Computed values

Crystal  Symmetry  Case  Theory  Bulk resistivity at room temperature [μΩ·cm]  experiment
W$_{2}$TiB$_{2}$  P4/mbm  -  GGA-PBEsol  14  -
LaPdIn$_{3}$  I4mm  -  GGA-PBEsol  31  -
ordered Hf$_{0.5}$Zr$_{0.5}$Ge  R$\bar{3}$m  -  GGA-PBEsol  32  -
Mg$_{2}$Al  P6$_{3}$/mmc  -  GGA-PBEsol  7  -
PdGeTe  F-43m  -  r²SCAN  30  -
Ga$_{2}$NAs  P3m1  (0001) plane strained biaxially by +1%  r²SCAN  52  -
Ta$_{4}$ZnGeC$_{2}$  P$\bar{6}$m2  constrained to the V$_{4}$ZnGeC$_{2}$ lattice  r²SCAN  33  -
ZrAl  Pnma  -  GGA-PBEsol  62  ZrAl (Cmcm): resistivity = 105 μΩ cm (293 K)
ZrCu2Ga  P63/mmc  on the lattice of ZrCu2Sn  r²SCAN  59  -
WTi$_{4}$C$_{5}$  I4/m  -  GGA-PBEsol  21  -
Pt$_{3}$Zn  I4/mmm  -  GGA-PBEsol  34  -
TiRuIrPt  Pmmm  -  r²SCAN  16  -
Ti$_{4}$C$_{2}$PSe  P$\bar{6}$m2  -  r²SCAN  29  -
tungsten  -  [111] axis strained uniaxially by -0.5%  r²SCAN  5  unstrained W (bcc, Im-3m): resistivity = 5.65 μΩ cm (300 K)
Mg6SiAl  P4/mmm  -  GGA-PBEsol  9  -
molybdenum  -  (111)-plane biaxial strain: +1.6%, cell clamped out of plane  GGA-PBEsol  6  unstrained Mo (Im-3m): resistivity = 5.2 μΩ cm (293 K)
LaRu$_{2}$GeP  I4mm  constrained to the SrRu$_{2}$GeP lattice  r²SCAN  31  -
RuB2-type osmium diboride  -  (001) plane strained biaxially by -2%  r²SCAN  20  unstrained OsB2 (orthorhombic, Pmmn): resistivity = 36 μΩ cm (ceramic, 300 K, four-probe ac resistivity)
PdZnAgCu  P4mm  -  r²SCAN  5  -
CaIr$_{2}$SiP  I4mm  -  GGA-PBEsol  17  -
ScGeSb  P4/nmm  -  GGA-PBEsol  29  -
ordered PdIn$_{0.5}$Ga$_{0.5}$  P4/mmm  -  r²SCAN  17  -
TaRh  P4/mmm  -  GGA-PBEsol  13  -
TiV$_{2}$C$_{2}$  Immm  -  GGA-PBEsol  16  -